v2-sregTM predicts that Ga5NAs3Sb (space group Cm, No. 8) (on the lattice of In5NAs3Sb) (remark: doubtful: a control may not isolate what it is meant to, or may not be quite as described) has a density of states within about 0.2 eV of the Fermi energy of 0.164 states/eV per atom.
r2SCAN predicts that Mn8CdCaAs4 (space group P2/m, No. 10) (remark: doubtful: the cells may be in different spin or electronic states, so their differences needn't come from the stated change) has a cell volume per atom of 19 Å3/atom.
Measurements on AuSn4 (Aea2) find a volume of 24.84 Å³/atom (diffraction). TM predicts that η-AuSn4 (space group Ccce) (started as Ccce) has a cell volume per atom of 24 Å3/atom.
BEEF-vdW predicts that Ag2CO3 (silver carbonate) (space group P2_1/m, No. 11) (-0.75% uniaxial strain along [100]) has a m_e* of 0.70 m_e.
r2SCAN gives VRh6In (space group P4/mmm) a crystal density of 11.39 g/cm³, an average nearest-neighbor distance of 2.656 Å, a lattice parameter a of 3.839 Å, a lattice parameter c of 7.744 Å and a mean distance between the rhodium site and the 12 closest atoms of 2.723 Å.
GW (G0W0@PBE) predicts that TiSSe (space group I2_12_12_1, No. 24) (+2% uniaxial strain along [010], other dimensions held) has a calculated band-gap energy of 2.2 eV.
HSE06 predicts that Al4CuRu2 (space group I4/mmm, No. 139) has a formation energy per atom of -0.3 eV atom⁻¹.
PBEsol predicts that BAl4As4Sb (space group I-4m2, No. 119) (remark: doubtful: the gap is so narrow that the bands may be inverted) has a hole conductivity effective mass (directional harmonic mean) of 0.353 m_e.